[PBE+D3(BJ)] VMo3S4Se4 [P3m1]: theoretical density = 5.919 g/cc, mean NN distance = 2.430 angstrom, lattice constant a = 3.211 angstrom, unit-cell parameter c = 24.59 angstrom, V-site bond length averaged over the 6 nearest neighbours = 2.413 angstrom
[PET-OMat-S (machine-learned potential)] Re3Mn3In2C2 (rhenium manganese indium carbide) [Pmmm] (remark: not the ground state): B0 = 152 GPa
[DFT-PBEsol] Pd3Al intermetallic [Pm-3m]: theoretical density = 10.06 g/cc, mean NN distance = 2.724 angstrom, lattice constant a = 3.852 angstrom, Pd-site bond length averaged over the 12 nearest neighbours = 2.724 angstrom
[DFT-PBEsol] TlScF4 (thallium scandium fluoride) [P4/mmm]: atomic volume = 17.6 Å³ per atom
[PET-OMAD-S (machine-learned potential)] Li2Ge5 (lithium germanide) [P4/mbm]: B0 = 59 GPa
[DFT-PBEsol] KLi4NbO5 (potassium lithium niobium oxide) [P-1], -1.5% (001) biaxial strain: calculated Eg = 4.03 eV
[PBE+D3(BJ)] HfTiBr8 (hafnium titanium bromide) [P2]: theoretical density = 4.667 g/cc, mean NN distance = 2.478 angstrom, lattice constant a = 6.393 angstrom, lattice constant b = 7.706 angstrom, unit-cell parameter c = 6.569 angstrom, lattice parameter β (conventional cell) = 107.9 deg
[PET-MAD-S 1.6 (machine-learned potential)] C15 Zn2Zr [Fd-3m], at p = 2 GPa: atomic volume = 16.1 Å³ per atom; vs experimental value: Zn2Zr (Fd-3m) at ambient pressure: volume = 16.86 Å³/atom (diffraction)
[DFT (LDA)] GaSBr [Pmmn]: calculated Eg = 1.29 eV
[EAM (force field)] B2 AuTi [Pm-3m]: atomic volume = 18.1 Å³ per atom; vs experimental value: volume = 17.23 Å³/atom (diffraction)
[DFT-PBEsol] double perovskite ZrLa2MgO6 (remark: doubtful): reciprocal of the direction-averaged inverse hole effective mass = 1.764 m₀
[DFT-HSE06] SnGeO4 [P-3m1]: calculated Eg = 3.67 eV
[DFT (LDA)] ZnCdSeTe [Pmm2], +1% (001) biaxial strain: atomic volume = 26.9 Å³ per atom
[DFT-PBE] Y2GeSiO7 [Pm], +2% (001) biaxial strain: elastic strain energy = 6.119 meV per atom, mean in-plane stress (negative in compression) = 3.581 GPa
[DFT-PBEsol] TaWAs2 (tantalum tungsten arsenide) [Pmm2], uniaxial strain ε = -1% along [001]: N(E) within ~0.2 eV of EF = 0.402 states/eV per atom, average Fermi velocity = 4.535 10⁵ m/s, elastic strain energy = 1.048 meV per atom, applied uniaxial stress (σ > 0 for tension) = -2.115 GPa
[DFT-PBE] Zr9Cr4Ni intermetallic [P6_3/mmc]: atomic volume = 18.8 Å³ per atom
[DFT (LDA)] tetragonal pentatantalum trisilicide: N(E) within ~0.4 eV of EF = 0.377 states/eV per atom
[SevenNet-0 (machine-learned potential)] YScAl2N4 (yttrium scandium aluminum nitride) [P2/m], -1.5% biaxial strain in (001), no Poisson relaxation: elastic strain energy = 8.458 meV per atom, mean in-plane stress (negative in compression) = -8.534 GPa
[DFT-r2SCAN] LaYPt4Ga4 intermetallic [P4mm], +2% (001) biaxial strain: mean in-plane stress (negative in compression) = 0.907 GPa
[DFT (LDA)] Pb2GeSiO8 [C2/m]: theoretical density = 8.100 g/cc, mean NN distance = 1.865 angstrom, lattice constant a = 9.205 angstrom, lattice constant b = 6.143 angstrom, unit-cell parameter c = 4.664 angstrom, lattice parameter β (conventional cell) = 91.15 deg
[WC] α-potassium borohydride [F-43m], uniaxial strain ε = +2% along [110]: atomic volume = 11.8 Å³ per atom; vs experimental value: unstrained KBH4 (P42/nmc): volume = 12.01 Å³/atom (diffraction)
[DFT-PBE] ScNbMo2Fe2 intermetallic [Imm2], uniaxial strain ε = -1% along [010]: N(E) within ~0.2 eV of EF = 1.108 states/eV per atom, elastic strain energy = 1.265 meV per atom, applied uniaxial stress (σ > 0 for tension) = -2.310 GPa
[DFT-r2SCAN] NbWC2 [Pmm2]: theoretical density = 11.35 g/cc, mean NN distance = 2.212 angstrom, lattice constant a = 2.854 angstrom, lattice constant b = 2.979 angstrom, unit-cell parameter c = 5.173 angstrom, Nb-site bond length averaged over the 6 nearest neighbours = 2.264 angstrom
[DFT-PBE] Cu2NF [P-4m2]: atomic volume = 12.1 Å³ per atom